formula	space group	method	volume [Å³/atom]	experiment
NbLiTe2	P-3m1, #164	DFT-r2SCAN	24.1	-
MoTc2C	R-3m	DFT-r2SCAN	12.6	-
NaLiBe2F6	C2/c	r2SCAN+rVV10	9.6	-
LaGaSiO	P4/nmm	DFT-PBEsol	18.6	-
RaRh2Ge2	I4/mmm	DFT-r2SCAN	22.5	-
Sn3Sc	Pm-3m, #221	DFT-r2SCAN	24.3	-
RuLaGeH	P4/nmm, #129	DFT-r2SCAN	17.3	-
SnLaSbO6	P312, #149	DFT-r2SCAN	14.3	-
Os2TaSc	Fm-3m, #225	DFT-r2SCAN	16.1	-
SnAl4Ni5	P4/mmm, #123	DFT-PBEsol	12.5	-
CsSb	I4/mmm	r2SCAN+rVV10	41.9	CsSb (P212121): volume = 46.16 Å³/atom (diffraction)
Mg5Ca7Te4O24	P2, #3	DFT-r2SCAN	11.6	-
VO2F	Cc	DFT-r2SCAN	12.1	-
Sn2HgBi2F4	I4/mmm, #139	DFT-r2SCAN	25.0	-
ScMg2O2N	I4/mmm, #139	DFT-r2SCAN	10.2	-
TiCuNaS3	Cmcm, #63	r2SCAN+rVV10	17.7	-